At the PBE+D3(BJ) level, hexagonal ReMoS$_2$Se$_2$ (space group P$\bar{6}$m2, #187) shows a V/N of 18.0 A^3/atom.
According to r²SCAN, tetragonal ordered Mg$_{0.25}$Hg$_{0.25}$Zn$_{0.5}$Te (space group P$\bar{4}$m2, #115) has a V/N of 31.5 A^3/atom.
At the GGA-PBEsol level, trigonal CuNiCo (space group P3m1, #156) shows a V/N of 10.7 A^3/atom.
At the r²SCAN level, Zr6CN3 (space group R3) shows a V/N of 14.7 A^3/atom.
According to GGA-PBEsol, TeSiO4 (space group Cmmm) has a V/N of 11.0 A^3/atom.
At the SevenNet-l3i5 (machine-learned potential) level, trigonal ordered Mg$_{0.5}$Zn$_{0.5}$S$_{0.5}$Se$_{0.5}$ (space group P3m1, #156) shows a V/N of 23.5 A^3/atom.
According to LDA, cubic TiBaO$_3$ (space group Pm$\bar{3}$m, #221) has a V/N of 12.3 A^3/atom. Measurements on it find a volume of 13.14 Å³/atom (298 K, diffraction).
At the r²SCAN level, CdMnSe2 (space group P-3m1) (remark: not the ground state) shows a V/N of 21.8 A^3/atom.
According to GGA-PBEsol, B27-TiB has a V/N of 10.4 A^3/atom. When it is measured, the volume is 10.67 Å³/atom (diffraction).
According to GGA-PBEsol, matlockite-type SrFCl (space group P4/nmm) has a V/N of 19.4 A^3/atom. In the lab, it shows a volume of 19.74 Å³/atom (diffraction).
At the GGA-PBEsol level, luzonite-type Ga$_{0.75}$Al$_{0.25}$As (P = 6 GPa) shows a V/N of 21.2 A^3/atom.
According to CHGNet 0.3.0+D3(BJ) (machine-learned potential), cubic SiO$_2$ (space group Fd$\bar{3}$m, #227) has a V/N of 17.2 A^3/atom. In the lab, it shows a volume of 15.04 Å³/atom (diffraction).
At the LDA level, tetragonal NiCo$_2$Fe (space group P4/mmm, #123) (ε_[100] = +1%, uniaxial) shows a V/N of 10.2 A^3/atom.
According to MACE-MPA-0 (machine-learned potential), tetragonal SnZnCu$_2$S$_4$ (space group I$\bar{4}$2m, #121) (ε$_{biax}$ = +1.6% in the (100) plane) has a V/N of 20.6 A^3/atom. Experimentally, unstrained SnZnCu2S4 (I-4) has a volume of 20.02 Å³/atom (293 K, diffraction).
At the PET-OMat-S (machine-learned potential) level, rhombohedral MnLiS$_2$ (space group R$\bar{3}$m, #166) (remark: not the ground state) shows a V/N of 16.2 A^3/atom.
According to r²SCAN, monoclinic Ti$_6$ZrN$_7$ (space group C2/m, #12) (ε$_{biax}$ = -1.6% in the (001) plane) has a V/N of 9.7 A^3/atom.
At the GGA-PBE level, Sn5S2Se3 (space group R-3m) shows a V/N of 26.6 A^3/atom.
At the LDA level, rutile GeO2 (space group P42/mnm) shows a V/N of 9.2 A^3/atom. Experiment gives GeO2 (P42/mnm) a volume of 9.26 Å³/atom (diffraction).
At the GGA-PBE level, trigonal ZnPbTe$_2$ (space group P3m1, #156) shows a V/N of 37.5 A^3/atom.
According to GGA-PBE, trigonal AlScYN$_3$ (space group P3m1, #156) has a V/N of 11.6 A^3/atom.
According to GGA-PBE, monoclinic CoFeB$_2$ (space group P2$_1$/m, #11) (ε$_{biax}$ = +1.6% in the (001) plane) has a V/N of 8.0 A^3/atom.
According to WC, Na5LiS6 (space group Amm2) has a V/N of 21.5 A^3/atom.
At the SevenNet-0 (machine-learned potential) level, orthorhombic AlGaNSb (space group Pmm2, #25) (remark: doubtful: it relaxed to a cell whose proportions differ from the given one's by over 8%) shows a V/N of 18.9 A^3/atom.
According to GGA-PBEsol, rhombohedral ordered In$_{0.4}$Al$_{0.6}$As$_{0.6}$Sb$_{0.4}$ (space group R3m, #160) has a V/N of 27.4 A^3/atom.
At the SevenNet-0 (machine-learned potential) level, hexagonal AlBiSc$_2$O$_6$ (space group P$\bar{6}$m2, #187) shows a V/N of 13.2 A^3/atom.
According to PET-OMAD-S (machine-learned potential), monoclinic Ga$_6$NSb$_5$ (space group Cm, #8) has a V/N of 25.1 A^3/atom.
At the MACE-MPA-0 (machine-learned potential) level, SrAl2TiO6 (space group Imm2) (-2% biaxial strain in the (010) plane) shows a V/N of 10.2 A^3/atom.
According to PBE+D3, hexagonal ordered In$_{0.5}$Ga$_{0.5}$Se$_{0.5}$Te$_{0.5}$ (space group P$\bar{6}$m2, #187) has a V/N of 30.8 A^3/atom.
According to EAM (force field), Ag2Co3 (space group R-3m) has a V/N of 13.7 A^3/atom.
According to r²SCAN, rhombohedral BiSbSe$_3$ (space group R3m, #160) has a V/N of 27.1 A^3/atom.
According to r2SCAN+rVV10, monoclinic ordered Sn$_{0.5}$Ge$_{0.5}$S$_{0.5}$Se$_{0.5}$ (space group Pm, #6) has a V/N of 24.3 A^3/atom.
According to PET-OMat-S (machine-learned potential), hexagonal H$_4$NF (space group P6$_3$mc, #186) (ε$_{biax}$ = +0.5% in the (0001) plane) has a V/N of 10.3 A^3/atom. In the lab, unstrained H4NF (P63mc) shows a volume of 10.17 Å³/atom (diffraction).